Simulation summary

Q: What does PBEsol give for LiCd2GaSe3S (Cm)?
A: The average distance from S to its 4 nearest neighbors is 2.451 Å and the average distance from Se to its 4 nearest neighbors is 2.556 Å.

Task: estimate the r2SCAN result for monoclinic KAg3Te2 (C2/m).
Answer: lattice parameter along the a axis 17.47 Å, cell length b 4.578 Å, lattice parameter c 9.185 Å, ρ_calc 6.109 g/cc, average nearest-neighbor distance 2.916 Å and lattice angle β of the conventional cell 113.9 °
Experiment gives it a = 17.43, b = 4.587, c = 9.044 Å (published crystal structure, on the paper's own axes).

Q: What does HSE12 give for tetragonal strontium lanthanum gallate(100) (I4mm) (film 7.7 angstroms in thickness)?
A: The IP is 5.78 eV.

Task: estimate the HSE06 result for rhombohedral Mg3Hf2(11-20) (R-3m) (film 7.9 angstroms in thickness).
Answer: calculated bandgap 0.00 eV

Task: estimate the PBEsol result for monoclinic BaPtAuBiSb(010) (P21/m) (film 7.2 angstroms in thickness).
Answer: surface energy σ 0.72 J/m²

Task: estimate the HISS result for the (110) surface of Sn4GeSe5 (I4) (13.1 Å film).
Answer: calculated bandgap 0.99 eV

Q: What does HSE03 give for Li incorporated on the Cu sublattice (next to 8 Al, 5 Cu and 1 Ir) in orthorhombic IrCo4Cu3Al8 (Pmm2) (on 1 of 6 sublattice sites)?
A: The near-Fermi-level density of states (DOS, window half-width ≈ 0.4 eV) is 0.227 states/eV per atom, the spin polarization near EF is 1.66 %, the net spin magnetization integrated over the cell is 6.734 Bohr magnetons and the largest local spin magnetic moment μ_spin is 1.319 Bohr magnetons.

Q: What does HSE06 give for cubic NbRhSb(110) (F-43m) (film 4.3 angstroms in thickness)?
A: The largest local spin magnetic moment μ_spin is 0.682 Bohr magnetons.